First-principles data

Crystal  Space group  System  Functional  Remark  Result  experimental value
NbMo3Se6Te2  P3m1  at 2 GPa  r²SCAN  -  density of states within about 0.4 eV of the Fermi level 0.268 states/eV per atom  -
Hf2Mn4Al3  P-3m1  no spin  MS-B86bl  -  density of states within about 0.4 eV of the Fermi level 1.298 states/eV per atom  -
trigonal Al3As2Sb  P-3m1  P3m1 configuration, 33% heteroatomic pairs  r²SCAN  -  density of states within about 0.4 eV of the Fermi level 0.282 states/eV per atom; energy relative to the P-3m1 order with 33% unlike pairs 2.957 meV/atom  -
Ta5VPt2  P-4m2  spins alternating (100) planes  r²SCAN  -  density of states within about 0.4 eV of the Fermi level 0.886 states/eV per atom; largest spin moment on one atom 1.046 μB  -
In5AlN3As3  P3m1  +4.5% shear strain between [0001] and [11-20]  HSE  -  density of states within about 0.4 eV of the Fermi level 0.060 states/eV per atom  -
tetragonal Mo5TaW2  P4/mmm  -  r²SCAN  -  density of states within about 0.4 eV of the Fermi level 0.450 states/eV per atom; energy relative to the I4/mmm order -1.199 meV/atom  -
rhombohedral CoOsZr2  R-3m  under biaxial strain of +3% in the (110) plane  GGA-PBEsol  not the ground state  density of states within about 0.4 eV of the Fermi level 0.666 states/eV per atom; largest spin moment on one atom 0.920 μB; energy relative to the unstrained cell 22.79 meV/atom; mean in-plane stress, positive in tension 7.017 GPa  -
monoclinic Ge8Mo3Ti  Pm  -  r²SCAN  -  density of states within about 0.4 eV of the Fermi level 0.383 states/eV per atom  -
Mg3WPt12  P4/mmm  -  PBEsol+SOC  -  density of states within about 0.4 eV of the Fermi level 0.697 states/eV per atom  -
monoclinic C2NSi3W6  P2  under biaxial strain of +0.5% in the (001) plane  GGA-PBEsol  -  density of states within about 0.4 eV of the Fermi level 0.468 states/eV per atom; energy relative to the unstrained cell 0.917 meV/atom; mean in-plane stress, positive in tension 2.110 GPa  -
PdBr2  Pa-3  -  HSE  -  density of states within about 0.4 eV of the Fermi level 0.504 states/eV per atom  -
Ti2Nb4Mo8AlAg  C2/m  +1.6% uniaxial strain along [100]  r²SCAN  -  density of states within about 0.4 eV of the Fermi level 0.949 states/eV per atom; energy relative to the unstrained cell 2.606 meV/atom; uniaxial stress, positive in tension 3.272 GPa  -
trigonal Nb2SSeTe2  P3m1  P3m1 configuration, 31% heteroatomic pairs  HSE06+D3(BJ)  -  density of states within about 0.4 eV of the Fermi level 0.606 states/eV per atom  -
HfZr3Se6Te2  P3m1  at 3 GPa  rev-vdW-DF2  -  density of states within about 0.4 eV of the Fermi level 0.254 states/eV per atom  -
hexagonal Bi2P2Ti3Zr  P-6m2  pressure: 10 GPa  GGA-PBEsol  -  density of states within about 0.4 eV of the Fermi level 0.463 states/eV per atom  -
trigonal Bi10La6NbZr  P-31m  -  GGA-PBEsol  -  density of states within about 0.4 eV of the Fermi level 0.508 states/eV per atom  -
tetragonal FeMo2Pt9  P4/mmm  -  GGA-PBEsol  doubtful  density of states within about 0.4 eV of the Fermi level 1.064 states/eV per atom; spin polarisation near the Fermi level -36.37 %; shear modulus (Hill average) 110.3 GPa; Young's modulus (Hill average) 292.2 GPa; elastic constant C11 380.7 GPa; elastic constant C12 224.2 GPa  -
tetragonal Al3GeIr4Rh4Zn4  P-42m  -  r²SCAN+SOC  -  density of states within about 0.4 eV of the Fermi level 0.223 states/eV per atom  -
monoclinic CsSe2V  C2/c  spins antiparallel between neighbouring (010) planes  LDA  -  density of states within about 0.4 eV of the Fermi level 0.594 states/eV per atom; largest spin moment on one atom 0.528 μB  -
triclinic Au3CuIr4Ni2Pt6  P1  pressure: 3 GPa  GGA-PBEsol  -  density of states within about 0.4 eV of the Fermi level 1.161 states/eV per atom  -
monoclinic Ca3Sr3Zn2  P2/m  -  GGA-PBEsol  -  density of states within about 0.4 eV of the Fermi level 0.979 states/eV per atom; energy relative to the Pmma order -0.369 meV/atom  -
RuBi2O6  C2/m  +1.6% biaxial strain in the (100) plane, other dimensions held  GGA-PBEsol  -  density of states within about 0.4 eV of the Fermi level 0.361 states/eV per atom; energy relative to the unstrained cell 6.397 meV/atom; mean in-plane stress, positive in tension 5.156 GPa  -
trigonal Bi3Co2La9Ni  P-3m1  -1.2% uniaxial deformation along [1-100]  GGA-PBEsol  doubtful: the cells may differ in a second way, such as a distortion that only some of them made, so their differences needn't come from the stated change  density of states within about 0.4 eV of the Fermi level 0.969 states/eV per atom  -
tetragonal Fe2P  I4/mcm  -  PBEsol+SOC  -  density of states within about 0.4 eV of the Fermi level 0.743 states/eV per atom; largest spin moment on one atom 1.460 μB; largest orbital moment on one atom, in size 0.025 μB  Fe2P (P-62m): ordered moment = 0.92 μB (single crystal, for Fe, 77 K, polarized neutron diffraction at liquid-nitrogen temperature)
hexagonal GaN2Ti3  P63/mmc  pressure: 2.5 GPa  GGA-PBEsol  -  density of states within about 0.4 eV of the Fermi level 0.467 states/eV per atom  -
rhombohedral AlMo4TiW2  R-3m  R-3m configuration, 100% heteroatomic pairs  rMS-RPBEl  -  density of states within about 0.4 eV of the Fermi level 0.791 states/eV per atom  -
Ni3Cd  I4/mmm  spins alternating (100) planes  BEEF-vdW  doubtful: the run may have ended in a false, metastable or unconverged electronic or spin state  density of states within about 0.4 eV of the Fermi level 1.300 states/eV per atom; largest spin moment on one atom 0.381 μB  -
orthorhombic Ag3InSb2  Cmcm  -  rSCAN  -  density of states within about 0.4 eV of the Fermi level 0.380 states/eV per atom  -
orthorhombic AlIn2Sb3  Cmcm  -  HLE17  doubtful: the cells may differ in a second way, such as a distortion that only some of them made, so their differences needn't come from the stated change  density of states within about 0.4 eV of the Fermi level 0.438 states/eV per atom  -
orthorhombic AuCaZn  Pnma  -  HSE12s+SOC  -  density of states within about 0.4 eV of the Fermi level 0.436 states/eV per atom  -
trigonal Ag4Au3Bi3Cu2  P3m1  at the lattice parameters of Au3Ag4Cu2Sn3  r²SCAN  -  density of states within about 0.4 eV of the Fermi level 0.303 states/eV per atom  -
tetragonal B3CNi8  P422  under biaxial strain of -1.2% in the (110) plane  HSE  -  density of states within about 0.4 eV of the Fermi level 0.360 states/eV per atom; energy relative to the unstrained cell 3.371 meV/atom; mean in-plane stress, positive in tension -5.394 GPa  -